Computed values

Calculations on a two-dimensional crystal of S1 Se1 Zr1 (2L, θ = 180°, S atop Zr) with DFT (LDA) (remark: doubtful) yield an electron affinity (EA) of 5.57 eV. With DFT-PBEsol, we obtain for PbHfO3 (space group P4mm) an average volume per atom of 14.0 Å³/atom. Measurements on PbHfO3 (Pbam) find a volume of 14.12 Å³/atom (diffraction). Calculations on RbCl (space group Pm-3m) with RPBE yield an arithmetic mean of the Voigt and Reuss shear moduli of 6.70 GPa, a Young's modulus E in the Hill approximation of 17.47 GPa, an elastic constant C11 of 37.32 GPa, an elastic constant C12 of 3.54 GPa, an elastic constant C44 of 3.19 GPa and a Hill-averaged Poisson ratio of 0.303. In experiments on RbCl (cubic, Fm-3m), the Young's modulus is 21 GPa (polycrystal, 293 K). In experiments on RbCl (rock salt, Fm-3m), the shear modulus is 7.64 GPa (300 K, Hill average of single-crystal elastic constants, ultrasonic pulse) and the Poisson's ratio is 0.297 (295 K, Hill average from single-crystal stiffnesses, ultrasonic pulse). With DFT-PBEsol, we obtain for S1 Se1 Sr1 (space group Cmme) (superlattice with 2/2 periodicity) a calculated E_gap of 0.81 eV. With PET-OMAD-S (machine-learned potential), we obtain for Ag1 Ba1 Bi1 (space group P63/mmc) an elastic constant C44 of 20.20 GPa, a Hill-averaged Poisson ratio of 0.239, a longitudinal wave velocity of the polycrystalline aggregate of 2.899 km/s, a vt (polycrystal) of 1.698 km/s and a Debye temperature from elastic constants of 176.4 K. Experiment gives it a Debye temperature of 173 K (single crystal, calorimetric, low-temperature Cp/T fit with T^3 and T^5 terms). Calculations on hcp Co (space group P63/mmc) with DFT-PBEsol yield a lattice parameter a of 2.452 Å, a c lattice constant of 3.961 Å, a calculated density of 9.489 g/cc, a mean nearest-neighbour (NN) spacing of 2.435 Å and an average distance from Co to its 12 nearest neighbors of 2.443 Å. In experiments on it, a = 2.51, c = 4.09 Å and the density is 8.89 g/cm³ (hexagonal, 293 K). Calculations on HfZrS4 (space group P-3m1) (2 + 2 superlattice) with PBE+D3(BJ) yield an average volume per atom of 21.6 Å³/atom. With DFT (LDA), we obtain for D0a MoNi3 a density of states N(E) averaged over approximately EF ± 0.4 eV of 0.774 states/eV per atom. With DFT-PBE, we obtain for Ba1 O6 Ru1 Sr1 Ti1 (space group P4/mmm) (superlattice with 2/2 periodicity) (remark: doubtful: the k-mesh, or the interpolation on it, may be too coarse) a net magnetic moment μ of 0.11 μB/atom. With DFT-r2SCAN, we obtain for ordered In0.5Al0.5N (space group P3m1) (remark: doubtful: it includes the strain energy of another functional's geometry) a heat of formation of -0.73 eV per atom. Calculations on Co3 Fe2 Ni3 (space group P-4m2) with DFT-PBE yield a lattice parameter a of 3.562 Å, a c lattice constant of 6.972 Å, a calculated density of 8.720 g/cc, a mean nearest-neighbour (NN) spacing of 2.484 Å and an average distance from Fe to its 12 nearest neighbors of 2.501 Å. With DFT-PBE, we obtain for Co1 Fe1 Mn1 Ni1 (space group Pmmm) (superlattice with 2/2 periodicity) an average volume per atom of 11.6 Å³/atom. With DFT (LDA), we obtain for MoO3 (space group P4/nmm) (remark: doubtful: it includes the strain energy of another functional's geometry) a heat of formation of -2.21 eV per atom. Measurements on MoO3 (Pnma) find a formation enthalpy of -755 kJ/mol (298 K). Calculations on 2H-CuGaO2 (space group P63/mmc) with DFT-PBEsol yield a calculated density of 6.284 g/cc, a mean nearest-neighbour (NN) spacing of 1.881 Å, a lattice parameter a of 2.971 Å, a c lattice constant of 11.42 Å and an average distance from Ga to its 6 nearest neighbors of 1.992 Å. As measured, CuGaO2 (R-3m) has a density of 6.034 g/cm³ (X-ray). Calculations on Co1 Cu4 Ni1 Sn2 (space group C2/m) (superlattice with 2/2 periodicity) with DFT-PBE yield an average distance from Ni to its 12 nearest neighbors of 2.691 Å and an average distance from Co to its 12 nearest neighbors of 2.691 Å. With DFT-r2SCAN, we obtain for a sheet of Bi2SeTe2 (two layers, turned 180°, Te over Te) a calculated Eg (direct) of 1.125 eV. With revPBE, we obtain for Li2 Nb1 O7 Sr1 Ta1 (space group P4/mmm) (superlattice with 2/2 periodicity) an electron effective mass of 0.41 mₑ. With rev-vdW-DF2, we obtain for a two-dimensional crystal of C (bilayer, parallel stacking, C above a hollow site) (remark: doubtful) an electron work function of 4.45 eV. With PBE+D3, we obtain for a two-dimensional crystal of Bi1 Sb1 Te3 (bilayer, 0° twist, Te over deeper-lying Te) an adhesion energy between the two layers of 0.352 J m⁻². With revPBE, we obtain for C1 N1 Zr3 (space group R32) a density of states N(E) averaged over approximately EF ± 0.4 eV of 0.610 states/eV per atom. With r2SCAN+D4, we obtain for a two-dimensional crystal of Bi1 S1 Sb1 Te2 (parallel-stacked bilayer, Te on top of Sb) (remark: doubtful) an electron affinity (EA) of 4.23 eV. Calculations on a two-dimensional crystal of Bi1 Sb1 Sn1 Te4 (bilayer, 180° twist, Te above subsurface Te) with rev-vdW-DF2 (remark: doubtful) yield an adhesion energy between the two layers of 0.324 J m⁻². Calculations on ordered ZnSe0.5Te0.5 (space group Pmn21) with SevenNet-l3i5 (machine-learned potential) yield a heat of formation of -0.57 eV per atom. Calculations on a two-dimensional crystal of Pt1 Se2 (bilayer, 180° twist, Se above subsurface Se) with PBE+D3(BJ) yield a lattice parameter a of 3.718 Å, a mean nearest-neighbour (NN) spacing of 2.517 Å, a z_max − z_min of the atomic positions of 7.930 Å and a spacing d between monolayer centers in the bilayer of 5.294 Å. With DFT-HSE06, we obtain for a two-dimensional crystal of S1 Te1 W1 (parallel-stacked bilayer, S on top of W) (remark: doubtful) a valence band maximum below the vacuum level of 3.48 eV. Calculations on a sheet of Bi2Te2S (two layers, turned 180°, Te over S) with RPBE+D3 yield a valence band maximum below the vacuum level of 5.18 eV. With DFT (LDA), we obtain for C1 N1 Zr2 (space group P-6m2) a calculated E_gap of 0.00 eV. With PET-OMat-S (machine-learned potential), we obtain for S1 Se1 Te2 Zn4 (space group P3m1) (superlattice with 1/1 periodicity) an elastic constant C44 of 18.71 GPa. Calculations on Bi1 K2 La2 Sb1 (space group Imm2) (superlattice with 1/1 periodicity) with DFT-PBE yield an average volume per atom of 37.8 Å³/atom. With PET-MAD-S 1.6 (machine-learned potential), we obtain for cubic perovskite CsCdBr3 (space group Pm-3m) an average volume per atom of 33.9 Å³/atom. Experimentally, CsCdBr3 (Pm-3m) has a volume of 30.28 Å³/atom (diffraction). With DFT (LDA), we obtain for a two-dimensional crystal of S2 Ta1 (bilayer, one layer rotated by 180°, S at the hollow site) a density of states N(E) averaged over approximately EF ± 0.2 eV of 0.747 states/eV per atom. With PBE+D3(BJ), we obtain for a sheet of InGaTe2 a heat of formation of -0.19 eV per atom.